According to LDA (VWN), a sheet of InTe (two layers, parallel, Te over Te) (remark: doubtful: it includes the strain energy of another functional's geometry) has an interlayer binding energy Eb of the two sheets of 0.072 J/m^2.

At the TASK level, ordered In0.5Al0.25Ga0.25As0.5P0.5 (space group Pmm2) (1 + 1 superlattice) shows a calculated band gap of 1.86 eV.

At the MACE-MPA-0 (machine-learned potential) level, PdPtGe2 (palladium platinum germanide) (space group Pmc2_1) (1 + 1 superlattice) shows a formation enthalpy of -0.48 eV per atom.

At the r2SCAN+D3(BJ)+SOC level, a nanosheet of PtS2 (platinum disulphide) shows an ionization energy of 6.58 eV.

At the GGA-PBEsol level, CsRbAu2Te2 (space group Pmm2) (1 + 1 superlattice) shows a mass density of 6.469 g/cm^3, a ⟨dNN⟩ of 2.962 Å, an a of 5.282 Å, a b-axis length of 5.823 Å, a unit-cell parameter c of 7.240 Å and an average distance from Rb to its 12 nearest neighbors of 3.900 Å.

At the GGA-PBE level, Li4BaNaSi2 (lithium barium sodium silicide) (space group P2_1/m) (2 + 2 superlattice) shows an average distance from Ba to its 12 nearest neighbors of 3.479 Å and an average distance from Na to its 12 nearest neighbors of 3.465 Å.

According to r²SCAN, IrPtCo2Si4 (space group Pm) (2 + 2 superlattice) (remark: doubtful: it includes the strain energy of another functional's geometry) has a formation enthalpy of -0.58 eV per atom.

As measured, LiNbO3 (R3c) has a volume of 10.62 Å³/atom (293 K, diffraction). At the vdW-DF-C09 level, rhombohedral lithium metaniobate (space group R3c) shows a V/N of 10.6 A^3/atom.